First-principles data

| crystal | symmetry | case | functional | remark | magnetic moment per atom [Bohr magnetons per atom] | experimental value |
|---|---|---|---|---|---|---|
| Ti$_{3}$WO$_{8}$ | Immm | - | DFT-PBEsol | - | 0.07 | - |
| Nb2V2Au3 | P3m1 | - | PBEsol+SOC | not the ground state | 0.18 | - |
| Pt$_{3}$Ni$_{2}$Au | P4/mmm | - | PBEsol+SOC | - | 0.30 | - |
| NbCr$_{2}$ | Fd$\bar{3}$m | cell parameters taken from VCr$_{2}$ | MS2 | - | 0.00 | - |
| AgNi | Pm$\bar{3}$m | - | r2SCAN+SOC | - | 0.17 | - |
| CoPtCu$_{10}$ | C2/m | at 3 GPa | DFT (LDA) | - | 0.09 | - |
| Sr$_{2}$TiRuO$_{6}$ | Fm$\bar{3}$m | - | SCAN | - | 0.20 | - |
| FeNiP | P-62m | +1.8% shear strain between [11-20] and [0001] | DFT (LDA) | - | 0.40 | - |
| TiVMo$_{2}$O$_{6}$ | R3 | biaxial ε$_{∥}$ = +1.2%, (0001) plane | r2SCAN+D3(BJ)-ATM | doubtful | 0.10 | - |
| full-Heusler MnCo$_{2}$Si | - | - | DFT (LDA) | - | 1.25 | saturation moment per atom = 1.275 μB (L2_1 full Heusler) |
| Mn$_{2}$Ge | I4/mmm | - | DFT (LDA) | - | 1.04 | - |
| Co$_{2}$Fe | C2/c | ε = +2.4% along [010], all other strain components zero | vdW-DF2 | - | 1.89 | - |
| stannite copper manganese tin selenide | I$\bar{4}$2m | - | DFT-PBEsol | - | 0.59 | - |
| Sc$_{2}$CoPt$_{3}$Ag$_{2}$ | Fmmm | - | DFT (r2SCAN) | - | 0.13 | - |
| CaFe$_{2}$Si$_{2}$ | I4/mmm | -1% uniaxial strain parallel to [100] | DFT-PBEsol | - | 0.29 | - |
| Y6Al2CrN3 | C2/m | - | DFT-PBEsol | not the ground state | 0.34 | - |
| Sr2FeO2F2 | I4/mmm | - | HSE03 | - | 0.57 | - |
| LiFeF$_{6}$ | R$\bar{3}$ | under +3.6% shear between [0001] and [11$\bar{2}$0] | DFT-PBEsol | - | 0.38 | - |
| rosiaite-type manganese antimonate | - | - | r2SCAN+SOC | - | 0.56 | saturation moment per atom = 0.5444 μB (powder, in a saturating field, 2.4 K, pulsed-field magnetisation up to 25 T) |
| ZrV$_{2}$S$_{4}$Se$_{2}$ | P$\bar{3}$m1 | biaxial ε$_{∥}$ = -0.75%, (0001) plane | HISS | - | 0.25 | - |
| Fe$_{2}$CoGe | P4/mmm | - | optB88-vdW | - | 1.32 | Fe2CoGe (F-43m): saturation moment per atom = 1.35 μB (polycrystal, 5 K, SQUID magnetometry at 5 T) |
| VFeCoSi | F$\bar{4}$3m | - | optB88-vdW+SOC | - | 0.48 | VFeCoSi (alloy, Fm-3m): saturation moment per atom = 0.525 μB (film, 10 K, saturation magnetisation) |
| Mo2PdTe3Se3 | R3 | - | revTPSS | - | 0.19 | - |
| Na$_{2}$TiCrS$_{4}$ | P2/m | - | mBEEF | doubtful: the cell isn't fully relaxed | 0.50 | - |
| manganese germanium nitride (MnGeN$_{2}$) | P6$_{3}$/mmc | - | DFT-PBEsol | - | 0.58 | - |
| CsLiMnTe$_{2}$ | I$\bar{4}$m2 | biaxial ε$_{∥}$ = +0.8%, (001) plane | LDA+U+SOC | not the ground state | 1.00 | - |
| Mn5Al3 | Im-3m | - | DFT (LDA) | - | 1.82 | - |
| Ru$_{2}$Co$_{2}$PtNi | P4/mmm | - | DFT (r2SCAN) | - | 1.05 | - |
| Mn$_{2}$InP$_{2}$ | Cmmm | - | AM05 | not the ground state | 0.52 | - |
| MnRu$_{2}$As | Fm$\bar{3}$m | - | r2SCAN+rVV10 | - | 1.00 | - |
| Sr2Fe2OS2Cl2 | I4/mmm | +2% uniaxial strain along [001], other dimensions held | hybrid DFT (HSE06) | - | 0.89 | - |
| Ni$_{3}$Zn | Pm$\bar{3}$m | cell parameters taken from Ni$_{3}$Al | OFR2 | - | 0.33 | - |